At the CHGNet 0.3.0 (machine-learned potential) level, fluorite-type SnO2 (space group Fm-3m) shows a volume of 11.4 Å³/atom. Experimentally, SnO2 (P42/mnm) has a volume of 11.92 Å³/atom (diffraction). According to r2SCAN, MoReO6 (space group No. 90) (remark: doubtful: it includes the strain energy of another functional's geometry) has a ΔE_f of -1.86 eV atom⁻¹. According to r2SCAN, an atomically thin sheet of MoSSe (biaxially strained in plane by +2%) has an average nearest-neighbor distance of 2.459 angstrom, a geometric thickness (center to center of the outermost atoms) of 3.296 angstrom, a shortest bond length from Se to its first coordination sphere of 2.542 angstrom and a longest Se bond length in the first coordination shell of 2.552 angstrom. According to PBE+D3(BJ), GaLiNCl (space group No. 160) (lattice fixed to that of LiInNCl) has an average nearest-neighbor distance of 2.142 angstrom and a mean distance between the gallium site and the 3 closest atoms of 2.025 angstrom. At the LDA level, PdLiKBr4 (space group No. 47) shows a lowest zone-center optical phonon frequency (negative if imaginary) of 29.09 cm-1. At the PBEsol level, cupric oxide (CuO) (space group No. 216) shows a ΔE_f of -0.41 eV atom⁻¹. Experiment gives CuO (monoclinic, C2/c) a formation enthalpy of -157.3 kJ/mol. At the PBE level, PbCo2Sb (space group No. 38) shows a largest local spin magnetic moment μ_spin of 1.150 Bohr magnetons. At the Tersoff (force field) level, Ge3Si5 (space group No. 156) (under biaxial strain of -0.5% in the (0001) plane) shows a lowest zone-center optical phonon frequency (negative if imaginary) of 81.37 cm-1.